formula  space group  system  measured  functional  remark  result
C<sub>3</sub>Si  P3m1, trigonal  +1.2% shear strain between [0001] and [1-100]  -  r2SCAN  -  theoretical energy band gap 1.48 eV
Rh2P  Fm-3m  -  -  rSCAN  -  density of electronic states g(E) within roughly 0.2 eV on either side of the Fermi level 0.314 states/eV per atom; Fermi-surface average of v<sub>F</sub> 8.731 10⁵ m/s
HgPSe3  C2/m  +2% biaxial strain in the (001) plane  -  PBE+D3(BJ)  -  maximum first-shell Se–neighbour separation r<sub>max</sub> 2.220 Å; lattice strain perpendicular to the (001) planes -1.426 %
ordered In<sub>0.5</sub>Ga<sub>0.5</sub>N  P-4m2, tetragonal  -  In0.5Ga0.5N (alloy, wurtzite, P63mc): band gap 1.75 eV (film, 295 K, optical absorption)  PBE0  -  theoretical energy band gap 1.99 eV
ordered Sn<sub>0.375</sub>Si<sub>0.125</sub>Ge<sub>0.5</sub>  Cm, monoclinic  +1% biaxial strain in the (001) plane, other dimensions held  -  PBE  -  mean nearest-neighbour distance 2.560 Å; minimum first-shell distance around Sn 2.624 Å; maximum first-shell Sn–neighbour separation r<sub>max</sub> 2.826 Å
4H-cadmium diiodide  -  -  CdI2 (CdI2 type, P-3m1): bulk modulus 18.04 GPa (298 K, isothermal, Hill average from single-crystal constants, Brillouin scattering)  r2SCAN+rVV10  -  compression modulus 19 GPa
CsCl-type RhIn  Pm-3m  -  -  r2SCAN  -  compression modulus 172 GPa
YInF<sub>6</sub>  P4/mmm, tetragonal  +1.5% biaxial strain in the (110) plane  -  LDA  doubtful  hole conductivity effective mass (directional harmonic mean) 3.214 m0
TiOsSb  P31m, trigonal  -  -  MACE-MPA-0 (machine-learned potential)  -  atomic volume 18.2 Å3/atom
ordered W<sub>0.5</sub>Mo<sub>0.5</sub>S<sub>2</sub>  R3m, rhombohedral  +1.5% uniaxial strain along [1-100], other dimensions held  -  PBE+D3(BJ)  -  mean nearest-neighbour distance 2.405 Å; minimum first-shell distance around W 2.408 Å; maximum first-shell W–neighbour separation r<sub>max</sub> 2.419 Å
vacancy-ordered double perovskite cesium hexachloroplatinate(IV)  -  +1.5% biaxial strain in the (001) plane, other dimensions held  -  WC  doubtful  hole conductivity effective mass (directional harmonic mean) 3.394 m0
LiAg2Sn  P42/mmc  -  -  LDA  -  density of electronic states g(E) within roughly 0.4 eV on either side of the Fermi level 0.255 states/eV per atom
Li3Cu  Pm-3m  -  -  SevenNet-0 (machine-learned potential)  -  compression modulus 30 GPa
GaBAsSb  Pmm2, orthorhombic  +1.5% uniaxial strain along [100]  -  PBE  -  unit-cell parameter a 3.892 Å; cell parameter along the b axis 3.883 Å; cell length c 5.634 Å; calculated density 5.406 g cm⁻³; mean nearest-neighbour distance 2.320 Å; minimum first-shell distance around As 2.253 Å
ordered HfS<sub>0.5</sub>Se<sub>1.5</sub>  -  ultrathin sheet, +6% biaxial strain in its plane  -  HSE06@PBE  -  electron affinity (EA) 4.48 eV
MnSbSe<sub>2</sub>I  C2/m, monoclinic  spins alternating (001) planes  -  r2SCAN  -  net magnetization 0.00 μB/atom
indium(II) telluride (InTe)  P6<sub>3</sub>/mmc, hexagonal  +1.6% uniaxial strain along [11-20], other dimensions held  -  LDA  -  lowest zone-centre optic mode frequency (negative when imaginary) 18.03 cm-1
Pr<sub>2</sub>Co<sub>14</sub>Al<sub>3</sub>  R-3m, rhombohedral  -  -  PBE  4f levels left out  theoretical band gap on the k-point mesh, which may exceed the true gap (0 if below 0.1 eV) 0.00 eV
PbCdBr<sub>4</sub>  -  ultrathin sheet, +0.5% biaxial strain in its plane  -  PBEsol  -  hole conductivity effective mass (directional harmonic mean) 1.125 m0; energy difference ΔE with respect to the unstrained lattice 0.128 meV/atom; mean in-plane stress (σ<sub>xx</sub> + σ<sub>yy</sub>)/2 (negative in compression) 0.136 N/m
Pb<sub>2</sub>ZrSnO<sub>6</sub>  Amm2, orthorhombic  -1% biaxial strain in the (100) plane  -  PBEsol  -  average electron effective mass 0.45 m0
TlInSe3  R3m  -  -  r2SCAN+rVV10  doubtful  density of electronic states g(E) within roughly 0.2 eV on either side of the Fermi level 0.162 states/eV per atom
ScInAl<sub>2</sub>O<sub>6</sub>  P-3m1, trigonal  -  -  PBEsol  -  θ<sub>D</sub> from the mean sound velocity 677.3 K
TiSiC<sub>2</sub>  P3m1, trigonal  -1% biaxial strain in the (0001) plane  -  HSE06+D3(BJ)  -  theoretical energy band gap 1.84 eV
TiMo  Cmmm, orthorhombic  +3.38% shear strain between [100] and [010]  -  PBEsol  -  mean nearest-neighbour distance 2.640 Å; minimum first-shell distance around Mo 2.640 Å; maximum first-shell Mo–neighbour separation r<sub>max</sub> 3.141 Å
W2PtSe2Te4  P3m1  on the lattice of Cr2PtSe2Te4  -  PBEsol  doubtful  density of electronic states g(E) within roughly 0.2 eV on either side of the Fermi level 0.367 states/eV per atom
Rb<sub>2</sub>Fe<sub>2</sub>ZnO<sub>4</sub>  C2/c, monoclinic  -  -  PBE+U  -  ΔE<sub>f</sub> -1.52 eV/atom
PdAuSn<sub>2</sub>  P-3m1, trigonal  -  -  PBEsol  -  atomic volume 21.2 Å3/atom
HfNbAlC  P-6m2, hexagonal  -  -  PBE  doubtful: it includes the strain energy of another functional's geometry  ΔE vs. P-3m1 order 3.727 meV/atom
Mg3Zn4O7  R3m  R3m order with 14% unlike pairs  -  MACE-MPA-0 (machine-learned potential)  -  atomic volume 12.3 Å3/atom
PtAg  P-6m2  -  -  EAM (force field)  -  atomic volume 15.5 Å3/atom
In<sub>4</sub>GaAlAs<sub>6</sub>  P3m1, trigonal  +1.6% biaxial strain in the (0001) plane  -  LDA  -  atomic volume 26.3 Å3/atom
Rb4SnO4  P-1  +3% uniaxial strain along [100]  -  PBE  -  hole conductivity effective mass (directional harmonic mean) 3.314 m0; energy difference ΔE with respect to the unstrained lattice 0.604 meV/atom; σ (uniaxial, tension positive) -0.134 GPa